Simulation summary

formula & symmetry & system & theory & remark & result & measured \\
\hline
AlGa3O6 & Cm, no. 8 & - & SevenNet-0 (machine-learned potential) & - & formation enthalpy -2.2 eV/atom & - \\
ZrTe5 & Cmcm, no. 63 & 2D sheet, number of layers: 1 & PBE+D3(BJ) & doubtful & E_vac − E_F 4.3 eV & - \\
ZnAlInSe4 & I-4, no. 82 & As-for-Se substitution (As_{Se}), sublattice concentration 1/20 & DFT (r2SCAN) & - & lattice parameter a 5.583 Å; c lattice constant 11.53 Å; average nearest-neighbor distance at the 3-coordinate dopant site 2.488 Å; volume change per atom -0.117 % & - \\
MgSiO3 & R32, no. 155 & - & DFT-PBE & - & volume per atom 9 A^3/atom & MgSiO3 (Pbca): volume 10.43 Å³/atom (diffraction) \\
TiCuAl3 & P3m1 & - & PET-OMat-S (machine-learned potential) & - & lowest zone-center optical phonon frequency (negative if imaginary) 126.0 1/cm & - \\
CoFe & R-3m, no. 166 & - & DFT-PBEsol & - & formation enthalpy 0.1 eV/atom & - \\
GeSb2Te4 & R3m & sheet, 1 layer & rev-vdW-DF2 & doubtful & electron affinity (EA) 4.8 eV & - \\
FeCoNi & I4mm, no. 107 & Zn-for-Fe substitution (Zn_{Fe}), sublattice concentration 1/9 & DFT-PBE & - & lattice parameter a 2.495 Å; c lattice constant 10.83 Å; average nearest-neighbor distance at the 12-coordinate dopant site 2.549 Å; volume change per atom 0.305 % & - \\